First-principles data

Zr2MnNa4Cl12 [Cmmm, orthorhombic] by a learned potential, Reuss's bound at 300 K, on a structure that the potential relaxed and DFT didn't → Reuss bulk modulus at 300 K by a learned potential 12.2 GPa
Al2MgSr [Cmcm, orthorhombic] by r²SCAN → energy of formation -0.2 eV/atom
MoThB4 [Cmmm, orthorhombic] by HSE06 → calculated band gap 0.0 eV
InCdMg [Imm2, orthorhombic] by r²SCAN → net moment 0.0 μB/atom
TlLi3K2O4 [P-1, triclinic], temperature: 300 by Boltzmann equation in r2SCAN → mean lattice thermal conductivity at 300 K by the Boltzmann equation in r2SCAN 1.21 W/(m K), lattice thermal conductivity in its worst direction at 300 K by the Boltzmann equation in r2SCAN 0.97 W/(m K), ratio of the best direction's lattice thermal conductivity to the worst's at 300 K by the Boltzmann equation in r2SCAN 1.44, mean width of the phonons, as a share of their frequency, in r2SCAN at 300 K 7.1 %, share of the lattice thermal conductivity that is tunnelling between modes in r2SCAN at 300 K 36 %
PdCaH [P4/mmm, tetragonal] by isotropic Eliashberg theory in r2SCAN → superconducting temperature by isotropic Eliashberg theory in r2SCAN 0.2 K
Mg2RhAl [F-43m] by r²SCAN → width of the hyperbolic range of photon energy 0.00 eV, chroma C* 13, lightness L* 67, redness a* 2, yellowness b* -12, least plasma energy over polarisations 6.69 eV
lithium boron nitride [P42/mnm, tetragonal] by r2SCAN+rVV10 → density 1.80 g/cm³, energy above competing phases -201 meV/atom, cohesive energy 4.44 eV/atom; vs lab value: Li3BN2 (α, tetragonal, P42212): density = 1.75 g/cm³ (experimental density)
KI2O5F [Pc, monoclinic] by r²SCAN → calculated band gap 3.7 eV
aluminum hydroxide [P-1, triclinic] by r2SCAN+D4 → volume 7 Å³/atom; vs lab value: Al(OH)3 (P21/c): volume = 7.39 Å³/atom (diffraction)
Hg3Os [Pm-3m, cubic] by r²SCAN → volume 19 Å³/atom
vacancy-ordered double perovskite thallium zirconium chloride by HSE06 → calculated least direct gap 4.75 eV
HfLi8O6 [R-3, rhombohedral] by r²SCAN → mean electron mass 2.15 m_e
PbCaSb2Br4 [P3m1, trigonal] by r2SCAN+rVV10 → density 4.91 g/cm³, energy above competing phases 48 meV/atom, cohesive energy 3.31 eV/atom
KLi2CO3F [P6322, hexagonal] by HSE06+D3 → calculated band gap 6.5 eV
NiCaGe [P4/nmm, tetragonal] by r2SCAN, for the best-conducting or the mean polarisation → energy of the lowest plasmon for the best-conducting or the mean polarisation 14.16 eV
Zn2Sb3Br [C2/c, monoclinic] by HSE06 → calculated band gap 1.7 eV
SnBaK2S4 [Cm, monoclinic] by r2SCAN, of the electrons alone, at long wavelengths → birefringence 0.078, refractive index 2.081
ReLu4Te2 [I4/mcm, tetragonal], wavelength: 633, thickness: 10 by r2SCAN+rVV10, for the best-conducting or the mean polarisation (remark: above a zero of ε1 at 1.01 eV that is too damped to count) → energy of the lowest plasmon for the best-conducting or the mean polarisation 15.12 eV
Ga6Cu3AgO9 [P21/m, monoclinic] by r²SCAN → energy of formation -1.6 eV/atom
CdLi4N2 [R3m, rhombohedral] by r2SCAN+rVV10 → density 4.18 g/cm³, energy above competing phases 131 meV/atom, cohesive energy 2.75 eV/atom
barium sulfide [P63/mmc, hexagonal] by r²SCAN → volume 33 Å³/atom; vs lab value: BaS (Fm-3m): volume = 32.58 Å³/atom (diffraction)
PtKC6Sb2 [P3m1, trigonal] by phonons alone in PBEsol, at 300 K → mean free path of electrons at 300 K 17.8 nm
tetragonal platinum(II) sulfide by HSE06 → net moment 0.0 μB/atom